r2SCAN run on LaPdIn2 [Cmcm] finished: volume = 23.9 Å³ per atom; vs observed: volume 23.24 Å³/atom (diffraction)
r2SCAN run on Cd1 Ge2 Tm2 [P4/mbm] finished: bulk modulus = 86 GPa
r2SCAN run on Bi1 Li3 S3 [R-3] (remark: without LO-TO splitting) finished: highest zone-center phonon = 388 cm⁻¹
isotropic Eliashberg theory in PBEsol run on V2RuN [P63/mmc] finished: superconducting temperature by isotropic Eliashberg theory = 1.1 K
r²SCANh run on LiZnAsO4·H2O [Pna21] finished: formation energy = -1.55 eV per atom
Boltzmann equation in r²SCAN+rVV10, with Be's mass set to 65 run on Be1 Cu2 Se4 Sn1 [I-4], temperature: 300, grain: 20, mass of: Be, mass: 65.0 finished: mean lattice thermal conductivity at 300 K by the Boltzmann equation in r2SCAN, with one element's mass changed = 6.27 W/(m K), lattice thermal conductivity in its best direction at 300 K by the Boltzmann equation in r2SCAN, with one element's mass changed = 6.30 W/(m K), lattice thermal conductivity in its worst direction at 300 K by the Boltzmann equation in r2SCAN, with one element's mass changed = 6.21 W/(m K), ratio of the best direction's lattice thermal conductivity to the worst's at 300 K by the Boltzmann equation in r2SCAN, with one element's mass changed = 1.01, mean lattice thermal conductivity with one isotope of each element at 300 K by the Boltzmann equation in r2SCAN, with one element's mass changed = 6.33 W/(m K), mean width of the phonons, as a share of their frequency, at 300 K by the Boltzmann equation in r2SCAN, with one element's mass changed = 2.02 %
r2SCAN run on Ni1 S4 Y5(101) surface [C2/m], no spin finished: surface energy = 0.81 J/m²
strained cells' stresses (r²SCAN) run on K2ZrSe3 [Cmc21] finished: longitudinal modulus, as AMSET was given it = 36 GPa
AMSET without the carriers' screening of phonons (r²SCAN's bands fitted to HSE06's, with spin-orbit coupling) run on Be2 C1 [Fm-3m] finished: mobility of electrons at 300 K by AMSET = 2268 cm²/(V s), peak power factor with electrons at 300 K by AMSET = 34.9 μW/(cm K²), Seebeck coefficient with 10¹⁹ electrons per cm³ at 300 K by AMSET = -236 μV/K, peak figure of merit with electrons at 300 K for an assumed lattice = 0.91, mobility of electrons at 300 K by AMSET along the second-best axis = 2268 cm²/(V s), rate at which polar phonons scatter electrons in the pure crystal at 300 K = 1.9 per ps
HSE06 run on CdAlSbS [I212121] finished: computed least direct gap = 1.37 eV, density = 4.44 g/cm³, energy above competing phases = 55 meV/atom
r2SCAN run on Ag2 S1 [P212121] finished: density = 7.50 g/cm³, energy above competing phases = 21 meV/atom, cohesive energy = 3.00 eV/atom, states at Fermi level = 0.02 per eV per atom; vs observed: Ag2 S1 (P21/c): cohesive energy 3.03 eV per atom (heats of formation); Ag2 S1 (acanthite, P21/c): density 7.3 g/cm³ (specific gravity)
r²SCAN+rVV10 run on F6 Ga1 K3 [Fm-3m] finished: magnetic moment = 0.00 μB per atom